* ordered In₀.₂₅Ga₀.₇₅P₀.₂₅Sb₀.₇₅ (space group Pmm2): DFT-HSE06 theoretical smallest valence-to-conduction band gap at the same k-point 0.520 eV
* thortveitite (scandium disilicate), biaxial ε∥ = -1.2%, (001) plane: HSE06+BSE binding energy of the lowest zero-momentum exciton 1.129 eV, excitation energy of the lowest-lying bright excitonic state 5.922 eV, index of refraction n at a wavelength of 589 nm accounting for electron-hole attraction 1.869; vs expt.: unstrained Sc2Si2O7 (thortveitite, C2/m): refractive index = 1.793 (single crystal, at 589 nm, middle principal value)
* B8 magnesium telluride, +4.5% shear, axes [11̄00] and [112̄0]: DFT-r2SCAN theoretical band gap Eg 1.4 eV; vs expt.: unstrained MgTe (F-43m): band gap = 3.67 eV (2 K)
* V₂Mn (space group I4/mmm): DFT-r2SCAN density of states N(E) averaged over approximately EF ± 0.2 eV 0.454 states/eV per atom, average Fermi velocity 5.130 10⁵ m/s
* Co3Al (space group Pm-3m): r2SCAN+rVV10 density of states N(E) averaged over approximately EF ± 0.4 eV 0.591 states/eV per atom, spin polarisation near the Fermi level -46.06 %, largest local magnetic moment (spin contribution) 1.598 Bohr magnetons
* Ag₂CuPS₄ (space group I4̄): r2SCAN+D3(BJ) theoretical band gap Eg 1.6 eV
* tetrarooseveltite (bismuth arsenate): DFT-PBEsol (remark: without LO-TO splitting) highest optical phonon frequency at Γ 777 cm-1
* PdPtSe₂ (space group Pmmm): MS-PBEl formation energy per atom -0.3 eV atom⁻¹
* YAuSn (space group P6₃mc): WC theoretical band gap Eg 0.0 eV
* ordered Sn₀.₁₂₅Si₀.₈₇₅ (space group P4̄m2), biaxial ε∥ = -1.2%, (001) plane: GFN1-xTB (tight binding) V/N 23 Å3/atom
* ordered Mg₀.₂₅Cd₀.₂₅Zn₀.₅Se (space group R3m): N12 directionally averaged hole effective mass (harmonic mean) 0.344 m_e
* Ti5Pb (space group P2/m): GAM density of states N(E) averaged over approximately EF ± 0.4 eV 1.342 states/eV per atom
* LaCo₂B₂ (space group I4/mmm), at 3 gigapascals: optB88-vdW density of states N(E) averaged over approximately EF ± 0.2 eV 0.431 states/eV per atom
* MgLi₅ (space group P6̄2m), keeping the MgSn₅ lattice: SevenNet-0 (machine-learned potential) lowest zone-center optical phonon frequency (negative if imaginary) 107.0 cm-1
* AgAl5 (space group C2/m): MACE-MPA-0 (machine-learned potential) bulk modulus 83 GPa
* LaAu4In (space group F-43m): DFT-PBEsol V/N 21 Å3/atom
* KRb₂F₃ (space group I4/mmm): HSE06+BSE binding energy of the lowest zero-momentum exciton 1.469 eV, excitation energy of the lowest-lying bright excitonic state 3.603 eV, index of refraction n at a wavelength of 589 nm accounting for electron-hole attraction 1.454
* TiSiC₂ (space group P4̄m2): MACE-MPA-0 (machine-learned potential) bulk modulus 169 GPa
* Cs₂SrCl₄ (space group I4/mmm): DFT-HSE06 V/N 40 Å3/atom
* ZrSe₂Cl₂ (space group P1̄): r2SCAN+D3(BJ) (remark: without LO-TO splitting) highest optical phonon frequency at Γ 328 cm-1
* Cu₂ZnBr₄ (space group P4̄2m), at 1.5 gigapascals: GFN1-xTB (tight binding) V/N 26 Å3/atom
* Be₄SO₇ (space group F4̄3m): PET-OMat-S+D3(BJ) (machine-learned potential) lowest zone-center optical phonon frequency (negative if imaginary) 185.6 cm-1, average κL at 300 K 39.72 W/m-K, Tr(κL)/3 at 300 K with zero isotopic mass variance 39.87 W/m-K
* Y₂ScCu (space group P4mm): PET-OMat-S (machine-learned potential) C44 31.91 GPa, Hill-averaged Poisson ratio 0.291, speed of sound (longitudinal, polycrystalline) 4.035 km/s, transverse wave speed cT in a polycrystalline solid 2.190 km/s, Debye temperature from elastic constants 249.7 K
* GaAlNP (space group Pmc2₁): DFT-r2SCAN CBM effective mass 0.28 m_e
* ZnHfN₂ (space group R3̄m): DFT-HSE06 theoretical band gap Eg 2.6 eV
* AgZn₂ (space group P3̄m1), keeping the PtZn₂ lattice: DFT-PBEsol lowest zone-center optical phonon frequency (negative if imaginary) 91.15 cm-1
* ordered Al₀.₇₅Ga₀.₂₅N (space group P4̄m2): rev-vdW-DF2 theoretical band gap Eg 3.3 eV; vs expt.: Al0.75Ga0.25N (alloy, wurtzite, P63mc): band gap = 5.25 eV (film, 300 K, deep-UV photoluminescence)
* TaNi6Si4 (space group P-6m2): DFT-PBEsol (remark: without LO-TO splitting) highest optical phonon frequency at Γ 459 cm-1
* MgTaZn2 (space group Fm-3m): MACE-MPA-0 (machine-learned potential) lowest zone-center optical phonon frequency (negative if imaginary) 137.4 cm-1
* NaLi₂LaSb₂ (space group P3̄m1): PET-OMat-S (machine-learned potential) V/N 25 Å3/atom
* Cu3NbSe3Te (space group R3m): DFT-PBEsol directionally averaged hole effective mass (harmonic mean) 0.482 m_e, isotropic shear modulus μ (Hill approximation) 25.60 GPa, VRH Young's modulus 63.34 GPa, C11 69.75 GPa, C12 20.45 GPa
* Hg₃SSeTe (space group Imm2): rev-vdW-DF2 formation energy per atom -0.1 eV atom⁻¹